With MACE-MPA-0 (machine-learned potential), we obtain for ordered NaTa0.5Nb0.5O3 in R3, no. 146 (remark: without LO-TO splitting) a highest phonon wavenumber at q = 0 (without LO–TO splitting) of 906 cm-1.

With DFT (LDA), we obtain for ordered In0.75Ga0.25Sb in P-43m, no. 215 (remark: doubtful; without LO-TO splitting) a highest phonon wavenumber at q = 0 (without LO–TO splitting) of 195 cm-1.

With DFT (PBE), we obtain for delta-TiN (remark: without LO-TO splitting) a highest phonon wavenumber at q = 0 (without LO–TO splitting) of 507 cm-1.

Calculations on KTaS3 in R3c with PET-OMAD-S+D3(BJ) (machine-learned potential) (remark: doubtful; without LO-TO splitting) yield a highest phonon wavenumber at q = 0 (without LO–TO splitting) of 506 cm-1.

With PET-OMat-S (machine-learned potential), we obtain for WTiC2 in P-6m2 (remark: without LO-TO splitting) a highest phonon wavenumber at q = 0 (without LO–TO splitting) of 671 cm-1.

Calculations on scheelite-type HfGeO4 (under uniaxial strain of +2.25% in the [110] direction) with DFT (PBE) (remark: without LO-TO splitting) yield a highest phonon wavenumber at q = 0 (without LO–TO splitting) of 740 cm-1.

With DFT (PBEsol), we obtain for ordered Hg0.5Zn0.5Se in P3m1, no. 156 (+2% [0001] uniaxial strain, lateral dimensions fixed) (remark: without LO-TO splitting) a highest phonon wavenumber at q = 0 (without LO–TO splitting) of 195 cm-1.

Calculations on Gd2O2Se in I4/mmm (on the lattice of Gd2O2Te) with MACE-MPA-0+D3(BJ) (machine-learned potential) (remark: without LO-TO splitting) yield a highest phonon wavenumber at q = 0 (without LO–TO splitting) of 487 cm-1.

With PET-OMat-S (machine-learned potential), we obtain for La2NAs in P3m1 (remark: without LO-TO splitting) a highest phonon wavenumber at q = 0 (without LO–TO splitting) of 409 cm-1.

With DFT (PBEsol), we obtain for ordered Ga0.5Al0.5Sb in P-4m2, no. 115 (remark: without LO-TO splitting) a highest phonon wavenumber at q = 0 (without LO–TO splitting) of 325 cm-1.

Calculations on ordered Si0.5Ge0.5 in Pmma, no. 51 (+1.2% (100) biaxial strain) with WC (remark: without LO-TO splitting) yield a highest phonon wavenumber at q = 0 (without LO–TO splitting) of 479 cm-1. As measured, Si0.5Ge0.5 (diamond-type random alloy, Fd-3m) has a highest zone-centre phonon of 490 cm⁻¹ (film, 300 K, Raman scattering).

Calculations on Zr3C2 in P63/mmc, no. 194 with MACE-MPA-0 (machine-learned potential) (remark: without LO-TO splitting) yield a highest phonon wavenumber at q = 0 (without LO–TO splitting) of 574 cm-1.

With DFT (PBE), we obtain for NaAu3O2 in P-3m1, no. 164 (remark: without LO-TO splitting) a highest phonon wavenumber at q = 0 (without LO–TO splitting) of 523 cm-1.

With MACE-MPA-0 (machine-learned potential), we obtain for Li6O2ClBr in P4/mmm (-1% biaxial strain in the (001) plane) (remark: without LO-TO splitting) a highest phonon wavenumber at q = 0 (without LO–TO splitting) of 524 cm-1.

Calculations on ordered Ge0.375Si0.625 in Amm2, no. 38 (+2% (100) biaxial strain, out-of-plane dimension fixed) with Tersoff (force field) (remark: without LO-TO splitting) yield a highest phonon wavenumber at q = 0 (without LO–TO splitting) of 483 cm-1.

With DFT (PBEsol), we obtain for Zr2CN in P4/mmm (remark: without LO-TO splitting) a highest phonon wavenumber at q = 0 (without LO–TO splitting) of 522 cm-1.

With DFT (LDA), we obtain for MgScSe2I in I-4m2, no. 119 (at 4.5 GPa) (remark: without LO-TO splitting) a highest phonon wavenumber at q = 0 (without LO–TO splitting) of 349 cm-1.

With DFT (PBEsol), we obtain for ordered Zr0.5Ti0.5O2 in C2/m, no. 12 (remark: without LO-TO splitting) a highest phonon wavenumber at q = 0 (without LO–TO splitting) of 839 cm-1. When Zr0.5Ti0.5O2 (alloy, Pbcn) is measured, the highest zone-centre phonon is 799 cm⁻¹ (Raman spectroscopy).

With DFT (r2SCAN), we obtain for NbGeO4 in Cmmm, no. 65 (remark: without LO-TO splitting) a highest phonon wavenumber at q = 0 (without LO–TO splitting) of 790 cm-1.

Calculations on Ga2PSb in R3m with DFT (PBE) (remark: without LO-TO splitting) yield a highest phonon wavenumber at q = 0 (without LO–TO splitting) of 328 cm-1.

Calculations on beta-Ge3N4 in P63/m (+3% biaxial strain in the (0001) plane) with DFT (PBEsol) (remark: without LO-TO splitting) yield a highest phonon wavenumber at q = 0 (without LO–TO splitting) of 837 cm-1. Experimentally, unstrained Ge3N4 (Fd-3m) has a highest zone-centre phonon of 854 cm⁻¹ (polycrystal, Raman).

With PET-OMAD-S (machine-learned potential), we obtain for Cd3PBi in Cmme (remark: without LO-TO splitting) a highest phonon wavenumber at q = 0 (without LO–TO splitting) of 313 cm-1.

Calculations on Ge2SiN4 in Cc, no. 9 with DFT (r2SCAN) (remark: without LO-TO splitting) yield a highest phonon wavenumber at q = 0 (without LO–TO splitting) of 906 cm-1.

Calculations on SnSi2 in I-4m2, no. 119 (+1.6% (110) biaxial strain) with PET-MAD-S 1.6 (machine-learned potential) (remark: without LO-TO splitting) yield a highest phonon wavenumber at q = 0 (without LO–TO splitting) of 433 cm-1.

With PET-MAD-S 1.6 (machine-learned potential), we obtain for ordered Hg0.5Zn0.5S0.5Te0.5 in R3m, no. 160 (at 6 GPa) (remark: without LO-TO splitting) a highest phonon wavenumber at q = 0 (without LO–TO splitting) of 328 cm-1.

Calculations on Ga4PAs2Sb in P3m1 with DFT (PBEsol) (remark: without LO-TO splitting) yield a highest phonon wavenumber at q = 0 (without LO–TO splitting) of 352 cm-1.

With PET-MAD-S 1.6 (machine-learned potential), we obtain for PbCd4S5 in I4/mmm, no. 139 (remark: without LO-TO splitting) a highest phonon wavenumber at q = 0 (without LO–TO splitting) of 285 cm-1.

With SevenNet-l3i5 (machine-learned potential), we obtain for CdAl2O4 in Imma, no. 74 (remark: without LO-TO splitting) a highest phonon wavenumber at q = 0 (without LO–TO splitting) of 700 cm-1.

Calculations on Ni4PdCuSn2 in R-3m with PET-OMat-S (machine-learned potential) (remark: without LO-TO splitting) yield a highest phonon wavenumber at q = 0 (without LO–TO splitting) of 226 cm-1.

With PET-MAD-S 1.6+D3(BJ) (machine-learned potential), we obtain for monoclinic InSe (+3.6% (001) biaxial strain, out-of-plane dimension fixed) (remark: doubtful: it relaxed to a cell whose proportions differ from the given one's by over 8%; without LO-TO splitting) a highest phonon wavenumber at q = 0 (without LO–TO splitting) of 205 cm-1. When unstrained InSe (gamma (layered), R3m) is measured, the highest zone-centre phonon is 227 cm⁻¹ (Raman).

Calculations on a two-dimensional structure of Ga2S3 with DFT (LDA) (remark: without LO-TO splitting) yield a highest phonon wavenumber at q = 0 (without LO–TO splitting) of 347 cm-1.

Calculations on C in R-3m, no. 166 (under uniaxial strain of -1% in the [11-20] direction) with DFT (LDA) (remark: without LO-TO splitting) yield a highest phonon wavenumber at q = 0 (without LO–TO splitting) of 1671 cm-1. Measurements on unstrained C (diamond, Fd-3m) find a highest zone-centre phonon of 1332 cm⁻¹ (single crystal, T2g, Raman).